Computed values

WMoS2Se2 (space group P-6m2), +1% strain along the [1-100] axis, no transverse cell relaxation; GLLB-SC; calculated E_g^dir: 0.656 eV; vs experiment: WMoS2Se2 (alloy, P63/mmc): optical gap = 1.74 eV (nanostructure, UV-Vis absorbance)